monoclinic FePS3 (C2/m) by vdW-DF-C09 (remark: not the ground state) => maximum site-projected spin moment 3.057 μ_B [measured: ordered moment = 4.52 μB (monoclinic layered, single crystal, for Fe, 2 K, single-crystal neutron diffraction)]
monoclinic Hf4Se7Te (Pm) by PBE+D3(BJ) => unit-cell edge length a 6.448 Å, cell parameter along the b axis 3.733 Å, c-axis length 12.38 Å, density 7.772 g/cm3, mean nearest-neighbor separation 2.678 Å, β (conventional cell) 90.10 deg
TiSeTe, two-dimensional (2D) nanosheet, +2% uniaxial strain along a shortest lattice vector by DFT (PBE) (remark: doubtful) => electron work function 5.0 eV
Al by DFT-LDA (remark: doubtful) => mean magnitude of the group velocity on the Fermi surface 14.24 10⁵ m/s
trigonal ZrTaNb2N4 (P3m1) by PET-MAD-S 1.6 (machine-learned potential) => frequency of the lowest Γ-point optical mode (negative values denote imaginary frequencies) 103.5 1/cm
monoclinic GeHf2N4 (P21/m), at 5 GPa by HSE06@PBE => calculated minimum vertical band gap 2.779 eV
La2O2Te (I4/mmm), -2% biaxial strain in the (001) plane by DFT-LDA => calculated minimum vertical band gap 1.951 eV
monoclinic Zr7NbN8 (C2/m) by SevenNet-l3i5 (machine-learned potential) => bulk modulus K 251 GPa